Calculated properties

Experiment gives RhSn2 (I4/mcm) a volume of 19.37 Å³/atom (diffraction). We ran PBEsol on RhSn2 (space group Fm-3m, no. 225) and found that its V/N is 21.0 Å³ per atom.